DFT results

DFT (PBE) gives double perovskite Cs<sub>2</sub>NaInCl<sub>6</sub> (+0.8% (001) biaxial strain) a calculated band gap of 3.2 eV. As measured, unstrained Cs2NaInCl6 (Fm-3m) has an optical gap of 4.9 eV (powder, UV-vis absorption).
DFT (PBE) predicts that niobium nickel silicide (NbNiSi) [F-43m] (-1.5% (111) biaxial strain) has a calculated band gap of 0.0 eV.